First-principles data

With PBEsol, we obtain for Al<sub>5</sub>As<sub>3</sub>Sb<sub>2</sub> in Imm2 a bulk modulus B<sub>0</sub> of 63 GPa.

With r2SCAN, we obtain for Hf5TiPdSb in Pmm2 a bulk modulus B<sub>0</sub> of 125 GPa.

With r2SCAN, we obtain for ScPt<sub>5</sub> in P6/mmm a ρ<sub>calc</sub> of 16.08 g/cc, a mean nearest-neighbor separation of 2.705 Å, a lattice parameter along the a axis of 5.220 Å, a unit-cell parameter c of 4.466 Å and an average distance between Pt and its 6 nearest neighbours of 2.660 Å.

With HSE06, we obtain for a neutral V<sub>Ge</sub> center (site 3 of 10) in Ge<sub>10</sub>Si<sub>3</sub>C<sub>3</sub> in P3m1 (48-atom supercell) (remark: doubtful: a label or description may not fit the structure that was computed) a mean density of states in a window of roughly ±0.4 eV centred on E<sub>F</sub> of 0.128 states/eV per atom.

Calculations on a W<sub>Mo</sub> center (site 2 of 2) in Cu<sub>3</sub>Mo<sub>2</sub>O<sub>9</sub> in P-1 (1/4 substitution) with r2SCAN yield a max. atomic spin moment m<sub>s</sub> of 0.694 μ_B.

Calculations on FeTi<sub>2</sub>O<sub>5</sub> (iron dititanate) in P-1 with r2SCAN+rVV10 yield a max. atomic spin moment m<sub>s</sub> of 3.602 μ_B.

With r2SCAN, we obtain for orthorhombic tungsten diphosphide a lattice parameter along the a axis of 3.184 Å, a cell parameter along the b axis of 11.17 Å and a unit-cell parameter c of 4.990 Å. Measurements on it find a = 3.164, c = 4.98 Å (orthorhombic Cmc2_1, powder X-ray diffraction, on the paper's own axes).

Calculations on the (1 1 0) face of TaNbVW in F-43m (6.7-Å-thick slab) with r2SCAN yield a mean density of states in a window of roughly ±0.2 eV centred on E<sub>F</sub> of 1.251 states/eV per atom.